Relaxed structures from a DFT study of Er on Be's site in BeO (P63mc)

They can include metastable forms and reference structures, such as a clean host or a free molecule. Learned potentials proposed many of the starting structures, and made any amorphous part.

A periodic cell (Be51ErO52, charge +1), relaxed in r2SCAN with forces of up to 0.25 eV/Å left:
104
Lattice="6.7271 6.991 0 -2.6908 9.3213 0 4.0363 2.3303 8.741" pbc="T T T"
Be 2.737 10.881 0.001
Be 1.327 13.164 0.003
Be 4.01 13.241 0.001
O 1.338 3.875 1.645
O 0 6.213 1.644
O 5.371 6.225 1.647
O 1.343 8.546 1.644
O 4.047 8.542 1.639
O -1.348 8.559 1.637
O -0.009 10.865 1.644
O 5.396 10.876 1.64
O 4.027 13.217 1.65
O 4.027 3.871 1.655
O 2.696 6.216 1.651
O 2.706 10.878 1.65
O 6.726 8.545 1.978
Be 2.69 3.102 2.193
Be 1.345 5.449 2.182
Be 4.024 5.424 2.193
Be 0.007 7.763 2.186
Be 2.682 7.768 2.185
Be 1.36 10.091 2.181
Be 4.045 10.099 2.184
Be 2.689 12.43 2.19
Be 5.381 12.443 2.183
Be 4.033 14.765 2.181
Be 5.333 7.745 2.296
Be -1.301 10.068 2.298
Be 6.725 10.153 2.297
O 1.345 5.443 3.817
O -0.001 7.765 3.828
O 2.687 7.776 3.823
O 1.349 10.094 3.816
O 4.045 10.095 3.825
O 2.685 12.432 3.849
O 5.382 12.432 3.821
O 4.04 14.767 3.819
O 2.692 3.105 3.853
O 4.035 5.425 3.851
O 8.098 7.746 3.893
O 5.35 7.754 3.892
O 6.724 10.133 3.893
Be 2.678 6.228 4.345
Be 2.694 10.857 4.343
Be 4.05 13.215 4.342
Be 1.34 3.907 4.373
Be 4.034 3.88 4.375
Be 5.391 6.207 4.373
Be 1.339 8.545 4.36
Be 4.021 8.547 4.387
Be 6.727 8.547 4.38
Be 0.014 10.858 4.373
Be 5.369 10.89 4.386
Be 6.729 13.208 4.36
Be 5.387 15.517 4.389
O 2.671 6.244 5.979
O 5.41 6.225 5.997
O 4.032 8.54 6.024
O 9.413 8.517 5.997
O 1.334 8.554 6.011
O 6.734 8.553 6.025
O 2.694 10.841 5.979
O 5.366 10.883 6.023
O 8.05 10.897 5.997
O 4.071 13.211 5.977
O 6.74 13.21 6.01
O 5.38 15.515 6.027
O 4.037 3.883 6.143
Be 4.035 5.561 6.473
Be 8.057 7.74 6.546
Be 2.673 7.797 6.544
Be 5.394 7.786 6.545
Be 9.313 10.039 6.478
Be 1.341 10.098 6.532
Be 4.043 10.08 6.548
Be 6.705 10.104 6.545
Be 2.801 12.365 6.464
Be 5.414 12.431 6.543
Be 8.079 12.441 6.533
Be 4.04 14.746 6.537
Be 6.73 14.757 6.551
O 4.036 5.805 8.085
O 9.098 9.914 8.088
O 3.019 12.241 8.077
O 6.693 5.394 8.205
O 8.023 7.687 8.205
O 2.646 7.849 8.201
O 5.415 7.819 8.201
O 4.065 10.043 8.198
O 6.667 10.1 8.2
O 5.478 12.427 8.201
O 8.124 12.422 8.201
O 6.728 14.759 8.209
O 8.057 17.139 8.202
Er 4.042 3.883 8.688
Be 5.428 6.329 8.731
Be 9.318 8.446 8.733
Be 4.048 8.541 8.735
Be 6.725 8.558 8.737
Be 2.77 10.776 8.728
Be 5.373 10.866 8.734
Be 7.951 10.86 8.729
Be 4.173 13.168 8.731
Be 9.383 13.339 8.73

A periodic cell (Be51ErO52, charge -1), relaxed in r2SCAN with forces of up to 0.56 eV/Å left:
104
Lattice="6.7271 6.991 0 -2.6908 9.3213 0 4.0363 2.3303 8.741" pbc="T T T"
Be 1.393 4.038 0.045
Be -1.274 8.436 0.004
Be 0.12 10.816 0.018
Be 5.312 11.066 0.039
O 0.011 6.212 1.649
O 5.377 6.222 1.639
O 1.352 8.541 1.648
O 4.043 8.553 1.633
O 2.702 10.877 1.647
O 4.027 13.221 1.649
O 1.357 3.915 1.676
O 4.041 3.874 1.661
O 2.714 6.224 1.66
O -1.34 8.524 1.652
O 0.022 10.852 1.659
O 5.364 10.904 1.672
O 6.763 8.578 1.818
Be 2.692 3.095 2.18
Be 4.045 5.423 2.205
Be 1.362 5.461 2.202
Be 0.009 7.764 2.196
Be 2.701 7.768 2.191
Be 5.391 7.779 2.197
Be -1.325 10.079 2.224
Be 1.362 10.087 2.192
Be 4.038 10.106 2.188
Be 6.732 10.138 2.231
Be 2.692 12.432 2.195
Be 5.385 12.453 2.193
Be 4.035 14.766 2.186
O 2.653 3.074 3.801
O 1.367 5.447 3.833
O 8.068 7.74 3.839
O 0.017 7.755 3.826
O 2.712 7.764 3.832
O 5.373 7.784 3.819
O 1.355 10.081 3.823
O 4.043 10.096 3.825
O 6.715 10.124 3.848
O 2.695 12.415 3.83
O 5.404 12.434 3.818
O 4.038 14.762 3.812
O 4.05 5.412 3.857
Be 4.058 13.216 4.339
Be 3.998 3.818 4.393
Be 1.334 3.893 4.35
Be 2.723 6.206 4.39
Be 5.408 6.236 4.354
Be 1.354 8.531 4.373
Be 4.044 8.549 4.379
Be 6.735 8.55 4.36
Be -0.012 10.827 4.353
Be 2.694 10.864 4.376
Be 5.374 10.888 4.376
Be 6.748 13.21 4.375
Be 5.38 15.51 4.424
O 5.451 6.383 5.945
O 4.119 13.165 5.933
O 3.868 3.582 5.963
O 2.735 6.216 6.019
O 1.364 8.531 6.007
O 4.046 8.562 6.022
O 6.753 8.586 6.008
O 2.696 10.832 5.99
O 5.371 10.881 6.016
O 8.019 10.889 5.973
O 6.772 13.199 6.015
O 5.438 15.514 5.997
O 6.677 17.746 5.97
Be 9.249 9.941 6.43
Be 8.044 7.66 6.531
Be 5.429 7.848 6.543
Be 1.341 10.095 6.518
Be 4.024 10.107 6.549
Be 6.705 10.117 6.539
Be 5.42 12.44 6.534
Be 8.121 12.43 6.529
Be 2.748 12.519 6.476
Be 6.704 14.764 6.535
Be 4.236 5.659 6.619
Be 2.693 7.789 6.553
Be 6.206 5.145 6.738
O 9.057 9.891 8.059
O 3.996 6.009 8.219
O 8.023 7.68 8.209
O 2.614 7.903 8.208
O 5.454 7.863 8.207
O 4.078 10.028 8.205
O 6.666 10.12 8.199
O 3.05 12.174 8.152
O 5.488 12.432 8.2
O 8.139 12.427 8.2
O 6.727 14.754 8.211
O 8.044 17.143 8.195
O 6.695 5.399 8.301
Er 4.074 3.956 8.377
Be 4.056 8.537 8.733
Be 9.323 8.472 8.718
Be 6.754 8.576 8.737
Be 5.37 10.872 8.731
Be 7.975 10.857 8.723
Be 6.775 13.211 8.734
Be 5.359 15.491 8.73
Be 8.023 15.597 8.733

A periodic cell (Be51ErO52, charge -1, atomic moments summing to 1.6 μB), relaxed in r2SCAN with forces of up to 0.41 eV/Å left:
104
Lattice="6.7271 6.991 0 -2.6908 9.3213 0 4.0363 2.3303 8.741" pbc="T T T"
Be 2.736 10.877 0.001
Be 1.316 13.154 0.007
Be 1.408 4.052 0.052
Be 5.329 11.065 0.051
O -1.349 8.541 1.64
O 1.34 8.543 1.647
O 4.033 8.551 1.641
O 0.003 10.858 1.641
O 2.697 10.874 1.649
O 4.024 13.227 1.649
O 1.368 3.915 1.685
O 4.034 3.87 1.66
O 0.006 6.213 1.653
O 2.71 6.229 1.661
O 5.368 6.216 1.653
O 5.362 10.914 1.685
O 6.725 8.586 1.857
Be 2.688 3.093 2.187
Be 4.036 5.424 2.21
Be 1.36 5.46 2.202
Be -0.003 7.769 2.186
Be 2.695 7.776 2.187
Be 5.381 7.783 2.208
Be -1.356 10.102 2.206
Be 1.348 10.092 2.179
Be 4.041 10.101 2.186
Be 6.725 10.131 2.235
Be 2.694 12.425 2.183
Be 5.38 12.455 2.199
Be 4.026 14.773 2.18
O 2.665 3.074 3.811
O 1.357 5.453 3.833
O 8.071 7.733 3.847
O -0.003 7.761 3.833
O 2.692 7.777 3.825
O 5.359 7.757 3.85
O 1.347 10.085 3.814
O 4.051 10.085 3.824
O 2.718 12.401 3.805
O 5.399 12.437 3.831
O 4.028 14.758 3.821
O 4.034 5.405 3.86
O 6.718 10.126 3.864
Be 4.048 13.205 4.341
Be 4.036 3.803 4.39
Be 1.341 3.893 4.352
Be 2.703 6.221 4.375
Be 5.373 6.209 4.379
Be 1.339 8.54 4.364
Be 4.037 8.539 4.379
Be 6.726 8.543 4.352
Be -0.012 10.84 4.36
Be 2.699 10.845 4.351
Be 5.378 10.883 4.377
Be 6.744 13.205 4.386
Be 5.368 15.515 4.387
O 4.037 3.533 5.932
O 2.686 6.295 5.99
O 5.401 6.276 5.996
O 1.317 8.548 6.005
O 4.048 8.537 6.024
O 6.741 8.56 6.007
O 2.723 10.77 5.971
O 5.376 10.875 6.019
O 8.044 10.885 5.966
O 4.083 13.187 5.957
O 6.761 13.196 6.025
O 5.347 15.485 6.028
O 6.677 17.765 5.975
Be 8.046 7.71 6.548
Be 9.322 10.023 6.467
Be 1.328 10.101 6.521
Be 6.724 10.108 6.54
Be 2.789 12.349 6.46
Be 5.42 12.428 6.543
Be 2.664 7.819 6.552
Be 5.413 7.803 6.552
Be 4.05 10.07 6.555
Be 8.172 12.406 6.569
Be 3.946 14.703 6.572
Be 6.712 14.743 6.55
Be 4.039 5.673 6.679
O 9.038 9.852 8.077
O 3.071 12.175 8.066
O 6.687 5.396 8.237
O 8.021 7.664 8.21
O 2.605 7.91 8.202
O 5.469 7.877 8.204
O 4.075 10.024 8.206
O 6.666 10.129 8.197
O 5.485 12.432 8.2
O 8.129 12.441 8.231
O 6.719 14.76 8.21
O 8.044 17.145 8.192
Er 4.039 3.981 8.342
O 4.037 6.061 8.262
Be 4.056 8.532 8.734
Be 9.321 8.467 8.734
Be 6.76 8.587 8.738
Be 2.761 10.792 8.726
Be 5.368 10.871 8.73
Be 7.989 10.853 8.726
Be 4.134 13.145 8.728
Be 8.026 15.603 8.737

A periodic cell (Be51ErO52, charge -3), relaxed in r2SCAN with forces of up to 0.47 eV/Å left:
104
Lattice="6.7271 6.991 0 -2.6908 9.3213 0 4.0363 2.3303 8.741" pbc="T T T"
Be -1.236 8.398 0.071
Be 0.195 10.821 0.07
O 1.344 3.888 1.645
O 4.036 3.88 1.641
O 0.012 6.188 1.649
O 2.692 6.222 1.63
O 5.377 6.224 1.645
O 1.342 8.543 1.65
O 4.031 8.556 1.643
O 5.383 10.881 1.648
O -1.326 8.492 1.705
O 0.053 10.86 1.697
O 2.718 10.884 1.658
O 4.025 13.206 1.661
O 6.769 8.526 1.838
Be 2.688 3.095 2.17
Be 1.357 5.431 2.189
Be 4.035 5.447 2.161
Be 0.019 7.743 2.216
Be 2.693 7.771 2.185
Be 5.397 7.775 2.2
Be -1.316 10.068 2.234
Be 1.379 10.088 2.214
Be 4.054 10.101 2.185
Be 6.738 10.088 2.209
Be 2.683 12.438 2.206
Be 5.383 12.427 2.187
Be 4.036 14.751 2.2
O 2.644 3.077 3.765
O 1.36 5.438 3.816
O 4.042 5.486 3.756
O 0.018 7.744 3.824
O 8.086 7.735 3.846
O 2.703 7.784 3.804
O 5.378 7.773 3.832
O 1.368 10.093 3.826
O 4.057 10.094 3.811
O 6.718 10.107 3.843
O 5.397 12.416 3.812
O 4.04 14.744 3.824
O 2.662 12.441 3.852
Be 3.938 3.936 4.347
Be 5.399 6.216 4.344
Be 1.342 3.886 4.395
Be 2.697 6.233 4.386
Be 4.039 8.538 4.375
Be 6.742 8.537 4.363
Be 1.351 8.551 4.43
Be 0.005 10.85 4.356
Be 2.704 10.866 4.386
Be 5.386 10.871 4.384
Be 4.047 13.196 4.384
Be 6.744 13.206 4.38
Be 5.392 15.511 4.432
O 3.506 4.188 5.773
O 5.397 6.257 5.931
O 9.369 8.539 5.937
O 2.635 6.336 5.986
O 1.347 8.492 5.983
O 4.067 8.516 6.008
O 6.733 8.538 6.008
O 2.816 10.787 5.957
O 5.378 10.847 6.021
O 7.918 10.898 5.994
O 4.175 13.121 5.957
O 6.753 13.204 5.999
O 5.471 15.559 5.984
Be 2.67 3.055 6.476
Be 4.074 5.487 6.471
Be 5.413 7.741 6.525
Be 8.093 7.702 6.509
Be 2.637 7.83 6.535
Be 4.061 10.037 6.548
Be 5.458 12.424 6.543
Be 8.1 12.442 6.505
Be 6.746 14.809 6.505
Be 6.7 10.083 6.551
Be 6.107 4.991 6.738
Be 1.397 10.854 6.735
Be 2.865 12.318 6.684
O 3.989 5.9 8.121
O 8.99 9.921 8.118
O 8.031 7.682 8.199
O 5.444 7.795 8.193
O 2.625 7.874 8.221
O 4.088 9.961 8.207
O 6.631 10.097 8.211
O 5.555 12.431 8.209
O 8.124 12.437 8.2
O 6.734 14.768 8.21
Er 4.134 3.828 8.334
O 6.694 5.368 8.28
O 3.244 12.105 8.328
O 8.061 17.164 8.283
Be 5.392 6.29 8.735
Be 4.057 8.486 8.723
Be 9.317 8.503 8.733
Be 6.736 8.553 8.711
Be 5.35 10.866 8.728
Be 7.95 10.872 8.725
Be 6.807 13.23 8.728
Be 9.383 13.334 8.729
Be 5.355 15.489 8.692
Be 8.035 15.603 8.711

A periodic cell (Be51ErO52, charge -2, atomic moments summing to 0.8 μB), relaxed in r2SCAN with forces of up to 0.43 eV/Å left:
104
Lattice="6.7271 6.991 0 -2.6908 9.3213 0 4.0363 2.3303 8.741" pbc="T T T"
Be 1.362 3.969 0.003
Be 5.351 11.001 0.001
Be 4.001 13.262 0.004
Be -1.235 8.399 0.059
Be 0.191 10.821 0.069
O 1.345 3.896 1.65
O 2.698 6.226 1.638
O 5.38 6.223 1.633
O 4.04 8.555 1.633
O 4.038 3.883 1.651
O 0.013 6.197 1.65
O -1.329 8.497 1.691
O 1.347 8.548 1.652
O 0.049 10.861 1.695
O 2.719 10.888 1.662
O 5.38 10.888 1.652
O 4.027 13.213 1.664
O 6.771 8.532 1.827
Be 2.686 3.101 2.173
Be 1.357 5.439 2.186
Be 4.037 5.444 2.174
Be 0.019 7.751 2.21
Be 2.698 7.775 2.181
Be 5.402 7.778 2.192
Be -1.321 10.073 2.226
Be 1.379 10.095 2.208
Be 4.053 10.104 2.187
Be 6.733 10.09 2.197
Be 2.683 12.443 2.212
Be 5.388 12.433 2.189
Be 4.036 14.76 2.2
O 2.64 3.088 3.782
O 1.356 5.447 3.816
O 4.035 5.469 3.791
O 8.085 7.744 3.849
O 0.028 7.762 3.834
O 2.695 7.793 3.816
O 5.37 7.777 3.828
O 1.366 10.105 3.834
O 4.044 10.106 3.825
O 6.708 10.113 3.837
O 5.4 12.429 3.816
O 4.041 14.756 3.825
O 2.667 12.451 3.861
Be 5.397 6.222 4.348
Be -0.005 10.864 4.349
Be 1.317 3.896 4.36
Be 3.941 3.918 4.384
Be 2.695 6.238 4.373
Be 4.04 8.548 4.373
Be 6.734 8.542 4.353
Be 1.354 8.564 4.395
Be 2.7 10.897 4.388
Be 5.38 10.882 4.378
Be 4.055 13.211 4.38
Be 6.745 13.216 4.374
Be 5.389 15.523 4.429
O 3.559 4.062 5.87
O 5.397 6.269 5.935
O 2.64 6.322 5.979
O 4.052 8.537 6.011
O 6.731 8.549 6.005
O 9.392 8.535 5.959
O 1.363 8.609 6.025
O 2.745 10.843 5.997
O 5.363 10.864 6.022
O 7.907 10.902 5.976
O 4.197 13.139 5.961
O 6.774 13.232 6.005
O 5.476 15.568 5.989
Be 9.235 10.059 6.438
Be 4.093 5.472 6.491
Be 8.065 7.705 6.521
Be 5.409 7.754 6.533
Be 8.103 12.451 6.514
Be 6.72 14.801 6.533
Be 2.673 7.814 6.554
Be 4.049 10.067 6.557
Be 6.673 10.088 6.552
Be 1.352 10.21 6.555
Be 5.475 12.437 6.55
Be 6.136 5.029 6.744
Be 2.948 12.362 6.69
O 3.996 5.915 8.125
O 9.022 9.907 8.057
O 8.031 7.683 8.2
O 5.449 7.805 8.194
O 2.623 7.876 8.219
O 4.092 9.963 8.206
O 6.646 10.1 8.208
O 5.558 12.434 8.21
O 8.133 12.43 8.194
O 6.739 14.771 8.212
O 8.062 17.153 8.229
Er 4.13 3.841 8.319
O 6.701 5.375 8.285
O 3.237 12.101 8.293
Be 4.064 8.488 8.729
Be 9.325 8.496 8.717
Be 6.74 8.557 8.72
Be 5.359 10.87 8.732
Be 7.973 10.865 8.716
Be 6.811 13.226 8.738
Be 5.355 15.492 8.711

A periodic cell (Be51ErO52, atomic moments summing to 0.8 μB), relaxed in r2SCAN with forces of up to 0.53 eV/Å left:
104
Lattice="6.7271 6.991 0 -2.6908 9.3213 0 4.0363 2.3303 8.741" pbc="T T T"
Be 1.406 4.008 0.007
Be 5.277 6.096 0.005
Be 2.737 10.88 0.01
Be 1.324 13.149 0.003
Be 4.014 13.246 0.002
O 0.004 6.213 1.647
O -1.347 8.548 1.637
O 1.336 8.546 1.647
O 4.025 8.545 1.646
O -0.003 10.869 1.64
O 5.385 10.896 1.649
O 1.349 3.889 1.66
O 4.028 3.871 1.657
O 2.699 6.219 1.657
O 5.367 6.215 1.656
O 2.7 10.879 1.657
O 4.026 13.222 1.652
O 6.666 8.581 1.976
Be 2.688 3.097 2.192
Be 1.348 5.45 2.189
Be 4.028 5.425 2.2
Be -0.002 7.769 2.184
Be 2.679 7.773 2.186
Be -1.365 10.104 2.213
Be 1.345 10.095 2.178
Be 4.045 10.101 2.181
Be 2.689 12.43 2.187
Be 5.382 12.447 2.182
Be 4.034 14.773 2.179
Be 5.332 7.763 2.279
Be 6.711 10.144 2.276
O 2.692 3.106 3.849
O 1.35 5.447 3.826
O 0 7.764 3.83
O 2.683 7.776 3.828
O 1.347 10.092 3.814
O 4.05 10.092 3.824
O 2.698 12.425 3.836
O 5.389 12.436 3.821
O 4.039 14.768 3.817
O 4.033 5.42 3.854
O 5.346 7.751 3.895
O 8.087 7.752 3.866
O 6.724 10.14 3.893
Be 2.695 10.852 4.337
Be 4.057 13.218 4.339
Be 1.342 3.904 4.376
Be 4.044 3.869 4.388
Be 2.684 6.227 4.357
Be 5.385 6.206 4.378
Be 1.337 8.547 4.364
Be 4.024 8.543 4.388
Be 6.727 8.548 4.366
Be 0.002 10.86 4.364
Be 5.374 10.892 4.386
Be 6.735 13.208 4.37
Be 5.385 15.53 4.374
O 2.677 6.247 5.987
O 5.407 6.219 6
O 4.037 8.536 6.026
O 9.411 8.519 5.99
O 1.335 8.552 6.012
O 6.735 8.551 6.024
O 2.698 10.823 5.962
O 5.365 10.882 6.024
O 8.048 10.895 5.998
O 4.093 13.217 5.962
O 6.753 13.208 6.018
O 5.382 15.518 6.019
O 4.082 3.853 6.085
Be 4.016 5.543 6.53
Be 1.338 10.104 6.532
Be 6.707 10.103 6.548
Be 9.312 10.061 6.521
Be 2.825 12.352 6.454
Be 4.038 14.746 6.538
Be 8.063 7.742 6.55
Be 2.677 7.795 6.552
Be 5.398 7.777 6.554
Be 4.042 10.077 6.555
Be 5.421 12.433 6.55
Be 8.106 12.426 6.562
Be 6.73 14.756 6.552
O 3.071 12.211 8.02
O 4.077 5.885 8.122
O 9.044 9.837 8.114
O 6.7 5.39 8.204
O 8.015 7.659 8.209
O 5.435 7.839 8.207
O 2.642 7.856 8.204
O 4.066 10.036 8.201
O 6.657 10.109 8.2
O 5.487 12.43 8.205
O 8.12 12.428 8.223
O 6.732 14.758 8.21
O 8.056 17.137 8.199
Er 4.004 3.894 8.578
Be 4.053 8.54 8.734
Be 6.737 8.567 8.737
Be 2.769 10.808 8.726
Be 7.962 10.849 8.732
Be 5.367 10.87 8.734
Be 4.144 13.153 8.726
Be 9.402 13.335 8.739

A periodic cell (Be51ErO52, charge -5), relaxed in r2SCAN with forces of up to 0.50 eV/Å left:
104
Lattice="6.7271 6.991 0 -2.6908 9.3213 0 4.0363 2.3303 8.741" pbc="T T T"
Be 1.38 4.023 0.008
Be 5.348 11.025 0.026
Be 5.269 6.117 0.101
Be -1.252 8.447 0.088
Be 3.901 8.543 0.099
Be 0.149 10.817 0.06
O 1.318 3.93 1.632
O 4.015 3.884 1.615
O 0.015 6.218 1.641
O 2.698 6.253 1.646
O 2.704 10.864 1.588
O 4.084 13.23 1.577
O -1.34 8.509 1.741
O 1.326 8.567 1.66
O 0.039 10.88 1.698
O 5.365 10.907 1.675
O 5.38 6.153 1.764
O 3.971 8.598 1.764
O 6.723 8.537 1.921
Be 2.756 12.419 2.025
Be 2.632 3.103 2.108
Be 4.019 5.449 2.178
Be 1.347 5.469 2.191
Be 0.008 7.775 2.23
Be 2.665 7.805 2.234
Be 5.349 7.767 2.234
Be 1.369 10.126 2.221
Be 6.7 10.109 2.236
Be 5.394 12.449 2.187
Be 4.045 14.742 2.23
Be -1.332 10.089 2.261
Be 4.013 10.134 2.257
O 2.859 12.453 3.546
O 2.54 3.128 3.658
O 4.014 5.444 3.795
O 1.346 5.484 3.8
O 0.013 7.79 3.826
O 2.678 7.794 3.84
O 1.331 10.144 3.835
O 6.679 10.135 3.845
O 5.419 12.445 3.797
O 4.051 14.77 3.847
Be 4.042 3.844 3.947
O 5.344 7.767 3.872
O 8.074 7.771 3.875
O 4.051 10.115 3.851
Be 4.065 13.208 4.326
Be 1.294 3.925 4.354
Be 2.674 6.237 4.398
Be 5.388 6.218 4.393
Be 4.014 8.592 4.4
Be 6.717 8.56 4.375
Be -0.015 10.932 4.421
Be 5.341 10.896 4.395
Be 6.734 13.235 4.431
Be 1.337 8.591 4.451
Be 2.469 11.122 4.532
Be 5.391 15.547 4.46
O 1.493 12.494 5.215
O 7.935 10.911 5.901
O 4.044 13.121 5.91
O 2.721 6.277 5.963
O 5.404 6.301 5.966
O 1.342 8.447 5.99
O 4.054 8.532 6.032
O 9.337 8.549 6.005
O 6.717 8.581 6.016
O 5.353 10.872 6.026
O 6.601 13.275 5.968
O 5.453 15.603 6.005
O 2.751 10.741 6.052
Be 3.135 3.205 6.349
Be 2.483 12.529 6.424
Be 2.639 7.784 6.518
Be 5.409 7.782 6.53
Be 8.091 7.75 6.53
Be 6.732 10.149 6.525
Be 5.391 12.465 6.502
Be 6.717 14.767 6.479
Be 4.053 5.432 6.638
Be 4.026 10.075 6.562
Be 6.067 5.019 6.715
Be 8.776 11.957 6.706
Be 1.338 10.826 6.835
O 4.033 5.985 8.21
O 8.018 7.671 8.216
O 2.633 7.877 8.196
O 5.465 7.857 8.203
O 4.074 10.002 8.232
O 6.635 10.148 8.205
O 5.506 12.442 8.187
O 6.732 14.761 8.208
O 6.669 5.375 8.259
O 8.17 12.403 8.251
O 8.045 17.157 8.321
Er 4.04 3.897 8.421
O 3.15 12.16 8.417
O 8.962 9.852 8.568
Be 6.812 13.193 8.647
Be 4.059 8.518 8.715
Be 6.771 8.609 8.709
Be 5.338 10.898 8.717
Be 5.34 15.477 8.65
Be 8.052 15.605 8.67

A periodic cell (Be51ErO52, charge -4, atomic moments summing to 0.8 μB), relaxed in r2SCAN with forces of up to 0.48 eV/Å left:
104
Lattice="6.7271 6.991 0 -2.6908 9.3213 0 4.0363 2.3303 8.741" pbc="T T T"
Be 1.397 4.011 0.019
Be 0.13 10.833 0.028
Be 5.272 6.115 0.072
Be -1.268 8.465 0.057
Be 3.878 8.533 0.089
Be 5.374 11.015 0.051
O 4.033 3.878 1.628
O 0.001 6.204 1.644
O 2.681 6.254 1.61
O 1.31 8.551 1.646
O 2.695 10.861 1.614
O 4.049 13.215 1.615
O 1.364 3.916 1.679
O 5.394 6.171 1.722
O -1.351 8.514 1.716
O 0.02 10.873 1.688
O 5.363 10.901 1.712
O 3.975 8.582 1.754
O 6.715 8.55 1.967
Be 4.016 5.476 2.13
Be 2.728 12.405 2.092
Be 2.667 3.092 2.153
Be 1.35 5.458 2.191
Be -0.009 7.758 2.214
Be 2.656 7.789 2.213
Be 1.351 10.098 2.193
Be 4.025 10.115 2.221
Be 5.378 12.444 2.202
Be 4.031 14.739 2.217
Be 5.346 7.759 2.254
Be -1.345 10.083 2.255
Be 6.722 10.122 2.253
O 2.646 3.084 3.738
O 3.997 5.514 3.692
O 2.755 12.378 3.666
O 1.337 5.461 3.811
O -0.017 7.767 3.828
O 2.66 7.786 3.826
O 1.349 10.093 3.812
O 4.039 10.097 3.847
O 5.378 12.433 3.821
O 4.015 14.739 3.844
O 8.074 7.731 3.877
O 5.342 7.763 3.889
O 6.708 10.135 3.875
Be 4.055 3.895 4
Be 1.338 3.908 4.383
Be 2.67 6.228 4.371
Be 5.345 6.202 4.382
Be 1.322 8.548 4.438
Be 4.006 8.544 4.397
Be 6.719 8.55 4.376
Be -0.002 10.86 4.385
Be 2.681 10.869 4.364
Be 5.368 10.892 4.401
Be 4.017 13.184 4.374
Be 6.721 13.21 4.435
Be 5.364 15.51 4.418
O 4.189 3.971 5.442
O 2.732 6.248 5.946
O 9.363 8.499 5.94
O 2.723 10.858 5.943
O 8.015 10.87 5.939
O 5.402 6.251 5.985
O 1.32 8.423 5.983
O 4.022 8.545 6.021
O 6.715 8.561 6.018
O 5.351 10.875 6.021
O 4.035 13.188 5.977
O 6.601 13.249 5.98
O 5.338 15.523 6.032
Be 3.062 3.332 6.394
Be 4.018 5.244 6.463
Be 2.631 7.753 6.52
Be 5.374 7.764 6.538
Be 8.088 7.762 6.528
Be 3.99 10.103 6.541
Be 6.744 10.138 6.531
Be 2.506 12.521 6.454
Be 5.384 12.451 6.528
Be 6.735 14.725 6.509
Be 3.945 14.698 6.56
Be 1.303 10.887 6.789
Be 8.745 12.017 6.792
O 6.713 5.398 8.241
O 8.023 7.656 8.199
O 2.627 7.859 8.198
O 5.456 7.853 8.193
O 4.042 10.006 8.204
O 6.608 10.152 8.19
O 5.497 12.443 8.201
O 6.731 14.757 8.208
O 4.059 5.945 8.321
O 3.127 12.186 8.331
O 8.148 12.417 8.287
O 8.047 17.158 8.283
Er 3.974 3.851 8.483
O 8.918 9.833 8.503
Be 4.048 8.508 8.706
Be 6.758 8.611 8.69
Be 5.317 10.892 8.707
Be 6.801 13.197 8.678
Be 5.363 15.483 8.701
Be 8.05 15.599 8.673

A periodic cell (Be51ErO52, atomic moments summing to 0.8 μB), relaxed in r2SCAN with forces of up to 0.22 eV/Å left:
104
Lattice="6.7271 6.991 0 -2.6908 9.3213 0 4.0363 2.3303 8.741" pbc="T T T"
Be -0.013 6.23 0.002
Be 2.696 6.265 0.007
Be 1.325 8.554 0.002
Be 0.004 10.819 0.008
Be 2.675 10.892 0.009
Be 1.293 13.171 0.01
Be 3.981 13.241 0.012
Er 0.004 1.724 0.103
O -1.377 8.571 1.645
O 5.385 10.871 1.645
O 1.304 3.867 1.654
O 4.001 3.879 1.667
O -0.024 6.219 1.657
O 2.673 6.223 1.668
O 5.349 6.226 1.675
O 4.025 8.547 1.664
O 1.321 8.551 1.657
O -0.001 10.867 1.692
O 2.687 10.884 1.666
O 4.003 13.219 1.666
O 6.665 8.557 2.135
Be 2.671 3.096 2.208
Be 4.005 5.431 2.203
Be 1.322 5.453 2.192
Be -0.023 7.778 2.188
Be 2.664 7.782 2.188
Be 1.343 10.098 2.199
Be 4.027 10.099 2.19
Be 2.662 12.435 2.202
Be 5.356 12.446 2.186
Be 4.011 14.777 2.192
Be 5.294 7.745 2.338
Be -1.333 10.09 2.299
Be 6.692 10.167 2.363
O 1.32 5.451 3.831
O -0.026 7.77 3.836
O 2.659 7.786 3.835
O 1.334 10.095 3.834
O 4.03 10.103 3.84
O 5.354 12.438 3.83
O 4.017 14.774 3.832
O 2.666 3.115 3.866
O 4.007 5.433 3.858
O 8.09 7.747 3.92
O 5.305 7.752 3.938
O 6.705 10.168 3.947
O 2.66 12.437 3.855
Be 1.333 3.918 4.413
Be 4.008 3.891 4.404
Be 2.654 6.239 4.356
Be 5.364 6.211 4.392
Be 1.314 8.55 4.375
Be 3.991 8.555 4.412
Be 6.707 8.553 4.384
Be -0.003 10.866 4.394
Be 2.672 10.862 4.357
Be 5.343 10.905 4.419
Be 4.02 13.223 4.357
Be 6.699 13.215 4.37
Be 5.365 15.528 4.404
O 5.398 6.241 6
O 2.643 6.261 5.982
O 9.401 8.526 6.008
O 1.305 8.554 6.021
O 4.006 8.553 6.047
O 6.719 8.569 6.041
O 2.664 10.841 5.976
O 8.047 10.908 6.03
O 4.035 13.222 5.983
O 6.701 13.217 6.013
O 5.356 15.525 6.041
O 4.012 3.914 6.111
O 5.341 10.896 6.05
Be 4.013 5.57 6.487
Be 9.341 10.057 6.543
Be 2.731 12.381 6.486
Be 8.048 12.457 6.55
Be 2.647 7.805 6.563
Be 5.378 7.803 6.559
Be 8.045 7.758 6.566
Be 1.317 10.103 6.553
Be 4.011 10.101 6.572
Be 6.7 10.122 6.572
Be 5.365 12.447 6.571
Be 4.012 14.754 6.553
Be 6.698 14.762 6.566
O 4.044 5.921 8.046
O 2.927 12.225 8.03
O 9.154 9.872 8.109
O 6.661 5.412 8.214
O 8.008 7.694 8.224
O 2.614 7.865 8.216
O 5.417 7.872 8.217
O 4.042 10.061 8.217
O 6.683 10.136 8.219
O 5.408 12.445 8.222
O 8.041 12.482 8.19
O 6.687 14.77 8.221
O 8.036 17.101 8.214
Be 5.418 6.376 8.719
Be 9.332 8.464 8.738
Be 2.716 10.816 8.713
Be 8.046 10.881 8.713
Be 9.352 13.331 8.702
